DFT results

When monoclinic Na2RhSbSe4 (P2/m, no. 10) (1 + 1 superlattice) is calculated with r2SCAN, the mean atomic volume is 23.1 Å3/atom.

We ran r2SCAN+D3(BJ) on 1T-HfS2 (P-3m1) and found that its mean atomic volume is 22.4 Å3/atom.

When cubic TaW (Pm-3m, no. 221) is calculated with PET-MAD-S 1.6 (machine-learned potential), the mean atomic volume is 16.9 Å3/atom.

We ran AM05 on Ti3Hf (P63/mmc) (remark: doubtful: it includes the strain energy of another functional's geometry) and found that its ΔE_f is 0.02 eV/atom.

When tetragonal GeO4Ti (I41/amd, no. 141) is calculated with r2SCAN, the mean atomic volume is 10.5 Å3/atom.

When Sr2MnZnO2S2 (P3m1) is calculated with LDA+U, the mean atomic volume is 18.7 Å3/atom.

We ran r2SCAN+D3(BJ)-ATM on monoclinic GeMo2NbSiZr (P21, no. 4) (2 + 2 superlattice) and found that its ΔE_f is -0.58 eV/atom.

When monoclinic Pd2Pt2W (C2/m, no. 12) is calculated with PBEsol, the ΔE_f is -0.24 eV/atom.

Experimentally, YSeF (Pnma) has a volume of 21.28 Å³/atom (diffraction). When monoclinic YSeF (yttrium fluoroselenide) (C2/m, no. 12) is calculated with PET-MAD-S 1.6 (machine-learned potential), the mean atomic volume is 21.2 Å3/atom.

We ran r2SCAN on HfZrCN (P-3m1) (4 + 4 superlattice) and found that its calculated VBM–CBM gap is 0.00 eV.

When trigonal O2Sc4TiZr (P-3m1, no. 164) (2 + 2 superlattice) is calculated with SevenNet-l3i5 (machine-learned potential) (remark: doubtful: it relaxed to a cell whose proportions differ from the given one's by over 8%), the bulk modulus B is 96 GPa.

We ran PET-MAD-S 1.6 (machine-learned potential) on Zr2WGe2 (P4/mbm) and found that its stiffness matrix element C44 is 103.0 GPa, its maximum zone-centre phonon frequency ω_max of the modelled cell is 280.4 1/cm, its polycrystalline Poisson's ratio ν (Hill average) is 0.216, its longitudinal wave velocity of the polycrystalline aggregate is 5.350 km/s, its polycrystalline transverse sound velocity is 3.219 km/s and its Debye temperature from elastic constants is 406.5 K.

When orthorhombic AlCr5GaMo (Pmm2, no. 25) (1 + 1 superlattice) is calculated with LAK (remark: doubtful: it includes the strain energy of another functional's geometry), the ΔE_f is 0.33 eV/atom.

We ran PBEsol on CdHgSe2 (P4/nmm) (2 + 2 superlattice) and found that its density of states N(E) averaged over approximately E_F ± 0.4 eV is 0.436 states/eV per atom.

We ran AM05 on monoclinic Ir2SSeSn2 (Pc, no. 7) (2 + 2 superlattice) (remark: doubtful) and found that its directional harmonic mean hole mass ⟨1/m_h*⟩⁻¹ is 0.346 m_e.

When monoclinic F2La2SSe (P21/m, no. 11) (2 + 2 superlattice) is calculated with HSE06, the mean interatomic distance between sulfur and its 13 nearest neighbouring atoms is 3.236 angstrom and the mean interatomic distance between selenium and its 13 nearest neighbouring atoms is 3.272 angstrom.